First-principles data

Task: estimate the PBE+U linear response, Monte Carlo result for LiVOF (space group P4/mmm) (transition: Néel).
Answer: T_N (linear response) 227 K

Task: estimate the r2SCAN linear response, Monte Carlo result for TlCuO$_3$ (space group R3c).
Answer: T_N (linear response) 646 K

Q: What does r2SCAN linear response, Monte Carlo give for Sr$_3$Fe$_2$O$_4$Cl$_2$ (space group I4/mmm)?
A: The T_N (linear response) is 376 K.
In experiments on Sr3Fe2O4Cl2 (I4/mmm), the Néel temperature is 378 K.

Q: What does r2SCAN linear response, Monte Carlo give for RbReN$_3$Cl$_5$ (space group Immm) (transition: Néel)?
A: The T_N (linear response) is 61 K.